First-principles data

We ran DFT-HSE06 on tetragonal ThBi3O4F5 (space group P4/n) and found that its theoretical band gap is 4.08 eV.

When orthorhombic SbBO3 (space group Pna21) (compare: mixture) is calculated with RPBE, the volume in RPBE is 18.92 Å³ per atom and the formation energy in RPBE is -1.717 eV per atom.

We ran DFT-r2SCAN on trigonal sodium fluorotitanate (space group P-31m) and found that its density is 3.01 g/cm³, its energy above competing phases is 12 meV/atom and its cohesive energy is 4.80 eV/atom. Experimentally, Na2TiF6 (hexagonal, P-3m1) has a density of 2.78 g/cm³.

When hexagonal IrScSi (space group P-62m) is calculated with DFT-r2SCAN, the volume is 15.6 Å³/atom.

When tetragonal sodium ferrate(V) (space group I-42m) is calculated with r2SCAN+U, the density is 2.68 g/cm³.

We ran r2SCAN+rVV10 on trigonal SrBa2Br6 (space group P-3) and found that its net magnetic moment is 0.00 μB/atom.

When rhombohedral TiTeI (space group R3m) is calculated with r2SCAN+rVV10, the theoretical least direct gap is 0.40 eV.

We ran DFT-HSE06 on orthorhombic BeBrF (space group Cmc21) and found that its net magnetic moment is 0.00 μB/atom.

We ran DFT-r2SCAN on orthorhombic YLiS2 (space group Pnma) and found that its formation energy is -2.11 eV/atom.

We ran DFT-r2SCAN on NaClO4 (space group I-42m) and found that its volume is 13.1 Å³/atom. As measured, NaClO4 (Cmcm) has a volume of 13.58 Å³/atom (diffraction).

When tetragonal Fe4Cs7As4Cl5 (space group P4/mmm) is calculated with DFT-r2SCAN, the net magnetic moment is 0.00 μB/atom.

We ran DFT-r2SCAN on ScWN3 (space group Pna21) and found that its net magnetic moment is 0.00 μB/atom.

When monoclinic Cs9I7 (space group C2/m) is calculated with DFT-r2SCAN, the volume is 66.9 Å³/atom.

When orthorhombic VFeBa2O5 (space group Cmmm) is calculated with r2SCAN+U, the formation energy is -2.59 eV/atom.

We ran DFT-r2SCAN on hexagonal OsU (space group P63/mmc) and found that its formation energy is -0.15 eV/atom.

We ran DFT-PBE on orthorhombic MnLiF3 (space group Pna21) and found that its theoretical band gap is 2.79 eV.